BKS (force field) run on rutile-type silica, -1.2% uniaxial strain along [110] finished: mean atomic volume = 7.6 Å3/atom; vs experiment: unstrained SiO2 (P42/mnm): volume 7.75 Å³/atom (diffraction)
DFT-PBE run on TiCoGe [P-62m], +0.75% biaxial strain in the (0001) plane finished: mean atomic volume = 13.9 Å3/atom
PBE0@PBE run on Hg2ZnTe3 [C2], -0.5% uniaxial strain along [001] finished: calculated direct band gap = 1.704 eV
DFT-r2SCAN run on HgBiO2 [P4mm], at 4 GPa finished: calculated band-gap energy = 0.00 eV
MACE-MPA-0 (machine-learned potential) run on NaH [Fm-3m] finished: polycrystalline longitudinal sound velocity = 5.699 km s⁻¹, transverse wave speed cT in a polycrystalline solid = 3.446 km s⁻¹, θD from the mean sound velocity = 466.6 K
SevenNet-0 (machine-learned potential) run on TiSiO4 (titanium orthosilicate) [F-43m] finished: polycrystalline longitudinal sound velocity = 9.002 km s⁻¹, transverse wave speed cT in a polycrystalline solid = 3.631 km s⁻¹, θD from the mean sound velocity = 444.6 K
PW91 run on C15 TaV2 [Fd-3m] finished: mean atomic volume = 15.2 Å3/atom; vs experiment: volume 15.29 Å³/atom (diffraction)
DFT-PBE run on RhCu3 [Cmmm], +0.75% biaxial strain in the (001) plane finished: calculated band-gap energy = 0.00 eV
EAM (force field) run on L12 Cu3Ag [Pm-3m], -2% biaxial strain in the (001) plane finished: lowest q = 0 optical phonon frequency ν_opt (minus sign if imaginary) = 120.5 cm⁻¹
MACE-MPA-0 (machine-learned potential) run on GeSiCSn [Pmn21], -1% uniaxial strain along [001] finished: mean atomic volume = 18.7 Å3/atom
PET-OMat-S (machine-learned potential) run on PbGe9 [Imm2] finished: E_f = 0.07 eV/atom
optB88-vdW run on GeSi3 [P-6m2], +1.5% biaxial strain in the (11-20) plane finished: mean atomic volume = 21.8 Å3/atom
DFT-PBE run on YScAlInN4 [Cm], -2.4% uniaxial strain along [001] finished: electron band mass = 0.43 m0
DFT-PBEsol run on GaAl5P6 [Cm], +2% biaxial strain in the (100) plane finished: lattice parameter along the a axis = 16.53 Å, lattice parameter b = 3.943 Å, lattice parameter c = 7.886 Å, mass per unit volume = 2.598 g/cm3, average distance from each atom to its closest neighbor = 2.381 Å, d_min(Al–first shell) = 2.381 Å
PET-OMat-S (machine-learned potential) run on RuGe2 [Fm-3m], on the lattice of RuCu2 (remark: without LO-TO splitting) finished: highest phonon wavenumber at q = 0 (without LO–TO splitting) = 214 cm⁻¹
MS2 run on Ni2In-type Cu2In finished: calculated band-gap energy = 0.00 eV
DFT-PBEsol run on SnZr2O6 [C2] (remark: without LO-TO splitting) finished: highest phonon wavenumber at q = 0 (without LO–TO splitting) = 912 cm⁻¹
DFT-PBEsol run on CoNi3Si8 [Cmmm] finished: mean density of states in a window of roughly ±0.4 eV centred on EF = 0.210 states/eV per atom
DFT-PBEsol run on Sr2AlTaS6 [C2/m] finished: electron band mass = 0.42 m0
SevenNet-l3i5 (machine-learned potential) run on Hf3InN4 [Pm-3m] finished: E_f = -1.18 eV/atom
PET-OMat-S (machine-learned potential) run on NaLiNb2O6 [R3] finished: mean atomic volume = 12.6 Å3/atom
DFT-PBE run on InGaP2 [P3m1], -2.25% biaxial strain in the (10-10) plane, other dimensions held finished: electron band mass = 0.09 m0; vs experiment: InGaP2 (alloy, F-43m): electron mass 0.092 m_e (film, optically detected cyclotron resonance)
PBE0@PBE run on Ba2Hf2O5S [Pmmm] finished: calculated band-gap energy = 4.33 eV
DFT-PBEsol run on CuAl3 [P4/mmm] finished: mean atomic volume = 14.8 Å3/atom